Calculated properties

We ran DFT-HSE06 on Sn$_2$PbZnP$_3$Sb (space group P1) (ε$_{biax}$ = +0.5% in the (100) plane) and found that its calculated direct band gap is 1.127 eV.

We ran DFT-HSE06 on rocksaline MoMgN$_2$ and found that its calculated direct band gap is 2.357 eV.

We ran DSH on GaSCl (space group R3m) (on the lattice of AlSCl) and found that its calculated direct band gap is 5.039 eV.

We ran DFT-HSE06 on thallium(I) nitrate (space group R3m) (same cell size and shape as KNO$_3$) and found that its calculated direct band gap is 4.282 eV.

When AlBN$_2$ (space group R3m) (pressure: 3 GPa) is calculated with DFT-HSE06, the calculated direct band gap is 5.210 eV.

When lead chloride (space group P2$_1$/m) (ε$_{biax}$ = +0.5% in the (100) plane) is calculated with DFT-HSE06, the calculated direct band gap is 4.718 eV, the energy difference ΔE with respect to the unstrained lattice is 0.146 meV atom⁻¹ and the average in-plane stress (tensile positive) is 0.146 GPa. Measurements on unstrained PbCl2 (orthorhombic, Pnma) find a band gap of 4.86 eV (5 K, from n=1 and n=2 excitons, assumed hydrogenic, exciton series).

When Li$_3$Cs$_2$I$_5$ (space group C2/m) (pressure: 4 GPa) is calculated with DFT-HSE06, the calculated direct band gap is 5.109 eV.

We ran rSCAN on Al$_4$HgAs$_4$Se (space group R3m) (same cell size and shape as HgGa$_4$As$_4$Se) and found that its calculated direct band gap is 1.464 eV.

When BaMg$_2$SbBi (space group P3m1) (same cell size and shape as SrMg$_2$SbBi) is calculated with DFT-HSE06, the calculated direct band gap is 1.733 eV.

When KYSe$_2$ (space group P-3m1) (same cell size and shape as YAgSe$_2$) is calculated with DFT-r2SCAN, the calculated direct band gap is 2.839 eV.

When In2CuAgTe4 (space group I-4) is calculated with DFT-HSE06, the calculated direct band gap is 0.932 eV.

When Al$_2$SrTe$_4$ (space group Cccm) is calculated with DFT-HSE06, the calculated direct band gap is 2.365 eV.

When SnSiGe$_2$ (space group P-4m2) (pressure: 0.5 GPa) is calculated with DFT-HSE06, the calculated direct band gap is 0.768 eV.

When YRbTe$_2$ (space group R3m) is calculated with DFT-r2SCAN, the calculated direct band gap is 2.374 eV.

When calcium metaniobate (space group C2/m) (ε$_{biax}$ = -0.5% in the (001) plane) is calculated with DFT-HSE06, the calculated direct band gap is 5.387 eV, the energy difference ΔE with respect to the unstrained lattice is 0.490 meV atom⁻¹ and the average in-plane stress (tensile positive) is -1.141 GPa.

We ran DFT (LDA) on Ca2Bi2O7 (space group C2/m) (on the lattice of Ca2V2O7) and found that its calculated direct band gap is 0.792 eV.

We ran B1WC on cadmium diarsenide (space group I4$_1$22) and found that its calculated direct band gap is 1.549 eV.

We ran evGW@r2SCAN on orthorhombic BiLi4RbCsSb (space group Pmm2) (at 4 GPa) and found that its calculated direct band gap is 2.048 eV.

When MgCN2 (space group R-3m) (+2% biaxial strain in the (11-20) plane) is calculated with PBE0, the calculated direct band gap is 6.609 eV.

When Tl$_2$Au$_2$I$_3$Br$_5$ (space group P1) (under biaxial strain of +3% in the (001) plane, other dimensions fixed) is calculated with DD-r2SCANH, the calculated direct band gap is 1.803 eV.

We ran sX-LDA on GaInBP$_3$ (space group P6$_3$mc) and found that its calculated direct band gap is 0.242 eV.

When ZnMgO$_2$ (space group R3m) is calculated with DD-RSH-CAM, the calculated direct band gap is 4.991 eV. Measurements on ZnMgO2 (alloy, P63mc) find a band gap of 4.5 eV (film).

We ran DSH on Al$_3$In$_3$Sb$_2$As$_4$ (space group P3m1) and found that its calculated direct band gap is 0.987 eV.

We ran DFT-HSE06 on ZrLa$_2$SrO$_6$ (space group R-3) and found that its calculated direct band gap is 5.766 eV.